We ran DFT-PBEsol on Al4NiCoRu2 (space group I-4m2) and found that its atomic volume is 12.4 A^3/atom.
When ordered CoIr2Ga0.5Al0.5 (space group P4/mmm) is calculated with DFT-PBEsol, the incompressibility is 262 GPa.
When ordered CsMg0.5Cd0.5AgS2 (space group C222) is calculated with SevenNet-0+D3(BJ) (machine-learned potential), the formation energy is -0.92 eV per atom.
We ran DFT-PBEsol on Mo4W5Ta (space group P4/mmm) (biaxially strained by -1.5% in the (001) plane) (remark: doubtful) and found that its density of states within about 0.2 eV of the Fermi energy is 0.558 states/eV per atom.
We ran hybrid DFT (HSE06) on MoTa2W6Nb3 (space group Immm) (at 1.5 gigapascals) and found that its theoretical band-gap energy is 0.00 eV.
When Sn3Ge2Si (space group P3m1) (-1.5% biaxial strain in the (0001) plane) is calculated with DFT (r2SCAN), the lattice parameter a is 4.233 Å, the cell length c is 21.46 Å, the volumetric mass density is 5.280 g/cm^3, the mean nearest-neighbour distance is 2.580 Å, the shortest center-to-vertex distance in the Ge coordination polyhedron is 2.399 Å and the longest Ge bond length in the first coordination shell is 2.665 Å.
When HgBr2 (mercuric bromide) (space group Cmc2_1) (at 4.5 gigapascals) is calculated with r2SCAN+D3(BJ), the atomic volume is 26.0 A^3/atom. When HgBr2 (Cmc21) at ambient pressure is measured, the volume is 32.73 Å³/atom (diffraction).
When rock-salt ZrN (space group Fm-3m) (+2.25% shear strain between [001] and [110]) is calculated with MN15-L, the density of states within about 0.2 eV of the Fermi energy is 0.315 states/eV per atom and the average Fermi velocity is 10.63 10⁵ m/s.
When YScAlN3 (space group Imm2) is calculated with AM05 (remark: doubtful: it includes the strain energy of another functional's geometry), the formation energy is -1.66 eV per atom.
We ran DFT (r2SCAN) on Cu3NbS4 (space group I-42m) and found that its incompressibility is 85 GPa.
We ran DFT-PBEsol on Pt3PdLa4Si4 (space group P1) (Cm ordered phase) and found that its density of states within about 0.4 eV of the Fermi energy is 0.667 states/eV per atom and its energy relative to the C2 ordering is 0.285 meV atom⁻¹.
When Pt2Pd3Si4 (space group P3m1) is calculated with HISS, the density of states within about 0.2 eV of the Fermi energy is 0.253 states/eV per atom.
We ran DFT (r2SCAN) on Ag3Ba2YO6 (space group P4/mmm) (at 4 gigapascals) and found that its lattice parameter a is 4.031 Å, its cell length c is 12.08 Å, its volumetric mass density is 6.625 g/cm^3, its mean nearest-neighbour distance is 2.196 Å, its shortest center-to-vertex distance in the Ag coordination polyhedron is 1.999 Å and its longest Ag bond length in the first coordination shell is 2.023 Å.
When Pt2SnSe6 (space group C2/m) is calculated with PET-MAD-S 1.6+D3(BJ) (machine-learned potential), the incompressibility is 39 GPa.
When Ba2AlNbO6 (barium aluminum niobate) (space group Fm-3m) (biaxially strained by -1% in the (111) plane) is calculated with DD-r2SCANH, the theoretical band-gap energy is 5.27 eV.
When C22F14 (space group C2/m) (at 8 GPa) is calculated with optPBE-vdW, the theoretical direct band gap is 2.079 eV. Measurements on C22F14 (P21/c) find a band gap of 2.5 eV (film, 10 nm).
When Al6N5As (space group R3) (-0.5% biaxial strain in the (0001) plane) is calculated with DFT-PBEsol, the directional harmonic mean hole mass ⟨1/mh*⟩⁻¹ is 0.794 m_e, the energy difference ΔE with respect to the unstrained lattice is 0.711 meV atom⁻¹ and the average in-plane normal stress (+ tensile, − compressive) is -1.837 GPa.
We ran HISS on InPd6 (space group R-3) and found that its theoretical band-gap energy is 0.00 eV.
We ran evGW0@PBEsol on PdO2F2 (space group P-1) (at 1 gigapascals) and found that its theoretical direct band gap is 2.818 eV.
We ran PET-OMat-S (machine-learned potential) on Au3AgCo3 (space group I4mm) and found that its incompressibility is 136 GPa.
When Pt3TiS4Se4 (space group P3m1) (at 1 gigapascals) is calculated with BEEF-vdW, the density of states within about 0.4 eV of the Fermi energy is 0.298 states/eV per atom.
We ran MACE-MPA-0 (machine-learned potential) on ordered In0.4Al0.6P0.2As0.8 (space group Imm2) and found that its formation energy is -0.38 eV per atom.
We ran r2SCAN+D3(BJ) on C28H12F4N4O2S2 (space group P-1) (remark: without LO-TO splitting) and found that its highest Γ-point phonon frequency is 3209 cm^-1.
When ZnIr4Ca2Ge3 (space group P-4m2) is calculated with DFT (r2SCAN), the lattice parameter a is 4.173 Å, the cell length c is 10.24 Å, the volumetric mass density is 10.54 g/cm^3 and the mean nearest-neighbour distance is 2.600 Å.
When Co2Cu5Al (space group R-3m) is calculated with DFT-PBEsol, the atomic volume is 11.5 A^3/atom.
We ran DFT-PBEsol on ordered Cd0.5Hg0.25Zn0.25Te (space group Pm) and found that its average electron effective mass is 0.03 m_e.
We ran WC on In2AgNaSe4 (space group Ama2) and found that its theoretical band-gap energy is 0.00 eV.
We ran DFT-PBEsol on Al4CuCoW2 (space group R-3m) and found that its density of states within about 0.2 eV of the Fermi energy is 0.774 states/eV per atom.
When AlSnZnZr (space group Pmmm) is calculated with DFT-PBEsol, the incompressibility is 99 GPa.
We ran PBEsol+DMFT on CoTaTi (space group Fmmm) (biaxially strained by +4.5% in the (010) plane) and found that its maximum long-time d-shell magnetic moment in the paramagnetic phase is 0.197 μ_B, its largest instantaneous d-shell moment m_inst is 1.619 μ_B and its quasiparticle mass enhancement 1/Z is 1.186.
When Ni5GeS2 (space group I4/mmm) is calculated with r2SCAN+rVV10, the density of states within about 0.2 eV of the Fermi energy is 0.594 states/eV per atom.
We ran PET-OMat-S+D3(BJ) (machine-learned potential) on Ag3PSe4 (space group Pmn21) and found that its atomic volume is 23.6 A^3/atom.